## InGeTe3 (P-31m)
r2SCAN+rVV10 results
calculated min. direct gap: 0.97 eV

## Li2SiSe3 (Cc)
r2SCAN+rVV10 results
r2SCAN-BTE κl ∥ a at 300 K: 3.52 W m⁻¹ K⁻¹
lattice thermal conductivity along the b axis at 300 K (BTE, r2SCAN): 3.52 W m⁻¹ K⁻¹
lattice thermal conductivity along [001] at 300 K obtained by solving the BTE with r2SCAN force constants: 4.45 W m⁻¹ K⁻¹
phonon mean free path at 50% cumulative lattice thermal conductivity at 300 K (BTE, r2SCAN): 81.4 nm
average LTC at 300 K excluding isotope scattering, from r2SCAN Boltzmann transport calculations: 3.87 W m⁻¹ K⁻¹
fractional four-phonon contribution to the inverse lifetime of heat-carrying phonons at 300 K from Boltzmann transport theory at the r2SCAN level: 13.6 %

## ScZrPt6 (P63/mmc)
r²SCAN results
net magnetic moment μ: 0.00 μ_B/atom

## germanium(IV) selenide (I-42d), (1 0 1)-oriented surface
r²SCAN results
specific surface energy: 0.42 J/m2

## CaGa2SnAs4 (I-42m)
r2SCAN+rVV10 results
r2SCAN-BTE κl ∥ a at 300 K: 2.43 W m⁻¹ K⁻¹
lattice thermal conductivity along the b axis at 300 K (BTE, r2SCAN): 2.43 W m⁻¹ K⁻¹
lattice thermal conductivity along [001] at 300 K obtained by solving the BTE with r2SCAN force constants: 1.89 W m⁻¹ K⁻¹
phonon mean free path at 50% cumulative lattice thermal conductivity at 300 K (BTE, r2SCAN): 8.1 nm
average LTC at 300 K excluding isotope scattering, from r2SCAN Boltzmann transport calculations: 2.26 W m⁻¹ K⁻¹
fractional four-phonon contribution to the inverse lifetime of heat-carrying phonons at 300 K from Boltzmann transport theory at the r2SCAN level: 11.3 %

## ScRuGe (P-62m), (20-21)-oriented surface
r²SCAN results
specific surface energy: 1.94 J/m2

## Y6In2C (Fm-3m)
r²SCAN results
mass per unit volume: 5.45 g/cm3
decomposition energy ΔEd (compound minus competing phases): 16 meV per atom
cohesion energy: 4.66 eV atom⁻¹
density of states at the Fermi level: 0.55 per eV per atom

## BaPt2 (Fd-3m), (311) surface
r²SCAN results
WF: 2.75 eV

## YbNi4Cd (F-43m), (3 3 1)-oriented surface
r²SCAN results
specific surface energy: 1.80 J/m2

## Ca2Ga2Br (P63/mmc)
rev-vdW-DF2 results
E_f: -0.98 eV atom⁻¹

## SrNi2F6 (P-31m)
HSE06 with independent particles results
Abbe number νd calculated with HSE06 bands: 89.2
electronic contribution to the relative permittivity from HSE06 bands at the independent-particle level: 2.13
α at 248 nm based on the HSE06 electronic structure: 0 per μm

## Sr3La4O9 (Cc)
a photodiode's simulation (drift-diffusion, with HSE06's gap and AMSET on r2SCAN's bands) results
quantum efficiency under 193 nm illumination: 100 %

## CdI2-type GeI2 (P-3m1)
rev-vdW-DF2 results
calculated VBM–CBM gap: 1.89 eV
experiment: band gap 2.59 eV (optical measurement)

## InAsTe3 (R3m)
r²SCAN results
cell volume per atom: 33.9 Å³ per atom

## sodium tellurate(VI) (P21/c)
r2SCAN+rVV10 results
cell volume per atom: 13.0 Å³ per atom
experiment: volume 13.20 Å³/atom (diffraction)

## CoRuF6 (R-3), gap: own, wavelength: 193, period: 100, width: 30, height: 150
Meep, on r2SCAN results
wire-grid PER at 193 nm: 8.2 dB
pass-axis transmittance of the wire grid at 193 nm: 57 %